DFT results

## AlAuCl$_{2}$Br$_{2}$ (space group Cm)
HSE06 results
calculated band gap: 2.54 eV

## ZrHfSi$_{2}$O$_{8}$ (space group C222), +0.5% uniaxial strain parallel to [100]
HSE06@PBE results
calculated band gap: 5.48 eV

## ordered WS$_{0.5}$Se$_{1.5}$, two-dimensional (2D) nanosheet, in-plane uniaxial ε = +3%, ⊥ shortest lattice translation
PBE results
calculated band gap: 1.44 eV

## Ga$_{3}$N$_{2}$P (space group P3m1), biaxially strained by -1% in the (0001) plane
PBEsol results
calculated band gap: 0.00 eV

## AlLa$_{3}$ (space group Pm-3m), fixed La$_{3}$In cell
LDA results
calculated band gap: 0.00 eV
experimental value: unstrained AlLa3 (Pm-3m): band gap 0 eV (a metal, no gap)

## WZrO$_{5}$ (space group Pmm2), at a pressure of 5 GPa
HSE06@PBE results
calculated band gap: 2.62 eV

## Sn$_{2}$GeSiO$_{8}$ (space group Cmmm), biaxially strained by -1% in the (010) plane
PBE0@PBE results
calculated band gap: 4.30 eV

## AlGaIn2O6 (space group R3)
WC results
calculated band gap: 2.13 eV

## RuSnBa$_{2}$O$_{6}$ (space group Fm-3m)
HSE06 results
calculated band gap: 0.00 eV

## zinc-blende boron phosphide
HSE06@PBE results
calculated band gap: 1.97 eV
experimental value: band gap 2.0 eV (298 K)

## Ir$_{2}$VTa (space group P4/mmm)
r2SCAN results
calculated band gap: 0.00 eV

## SnGeBi$_{2}$Te$_{5}$ (space group R3m), [1-100], [0001] shear strain component = +1.5%
r2SCAN results
remark: doubtful: the k-points may have missed a band edge, or a crossing of bands
calculated band gap: 0.35 eV

## Sn$_{2}$CaPbO$_{6}$ (space group P4/mmm)
PBE results
calculated band gap: 1.65 eV

## HfGeSi4O12 (space group C2), at 6 GPa
HSE06 results
calculated band gap: 6.56 eV

## SnGe$_{3}$S$_{2}$Se$_{2}$ (space group Pm), (001) biaxial strain, ε$_{∥}$ = +2.4%, ε$_{⊥}$ = 0
r2SCAN results
calculated band gap: 1.31 eV

## GeTiO$_{4}$ (space group Pmn2$_{1}$), fixed GeSiO$_{4}$ cell
GLLB-SC results
calculated band gap: 4.44 eV

## InScSe$_{2}$Te, two-dimensional (2D) nanosheet
HSE06 results
calculated band gap: 0.81 eV

## AlN (space group F-43m), +2% biaxial strain in the (111) plane
PBE results
calculated band gap: 3.14 eV
experimental value: unstrained AlN (zincblende, F-43m): band gap 5.4 eV (indirect)

## 15R-silicon carbide (space group R3m), -0.5% uniaxial strain parallel to [0001]
WC results
calculated band gap: 1.85 eV
experimental value: unstrained SiC (15R, R3m): band gap 3.0 eV (indirect)

## ordered Hf$_{0.5}$Zr$_{0.5}$Se$_{2}$ (space group I-4m2), -1.5% uniaxial strain parallel to [001]
HSEsol results
remark: doubtful: the step to a band edge, which was taken from another method's bands, may not hold here
calculated band gap: 0.40 eV

## Pb$_{6}$SSe$_{2}$Te$_{3}$ (space group C2)
optB86b-vdW results
calculated band gap: 0.56 eV

## RuNiGeSi (space group Pmn21)
PBEsol results
calculated band gap: 0.00 eV

## VTi$_{6}$SiC$_{4}$ (space group P-6m2), biaxially strained by +1% in the (10-10) plane
PBEsol results
calculated band gap: 0.00 eV

## Al2O3 (space group R3m), +0.75% biaxial strain in the (0001) plane
GW (G₀W₀@PBE) results
calculated band gap: 6.52 eV
experimental value: unstrained Al2O3 (phase not stated): band gap 8.8 eV

## SnLi$_{2}$N$_{2}$ (space group P-3m1)
LDA results
calculated band gap: 2.08 eV

## NbTaAsP (space group Imm2), uniaxially strained by +3% along [100], zero transverse strain
PBEsol results
calculated band gap: 0.00 eV

## MoTaTe$_{4}$ (space group P-6m2), biaxially strained by -1.2% in the (0001) plane
r²SCAN+rVV10 results
calculated band gap: 0.00 eV

## Sn2PbSi (space group Pmm2), +1.5% biaxial strain in the (001) plane
LDA results
calculated band gap: 0.00 eV

## HfRu2IrO8 (space group C2/m)
RPBE results
calculated band gap: 0.00 eV

## double perovskite barium yttrium tantalate (space group Fm-3m)
GW (G₀W₀@PBEsol) results
calculated band gap: 4.90 eV
experimental value: band gap 4.6 eV (powder, diffuse reflectance)

## Al$_{2}$GeSiO$_{7}$ (space group Cm)
HSE06 results
calculated band gap: 5.71 eV

## ordered MoSe$_{0.5}$S$_{1.5}$, two-dimensional (2D) nanosheet
LDA results
calculated band gap: 1.77 eV